DFT results

When zinc(II) selenide in R3m, No. 160 is calculated with DFT-r2SCAN, the volume is 22.7 Å³/atom. In the lab, ZnSe (F-43m) shows a volume of 22.76 Å³/atom (diffraction).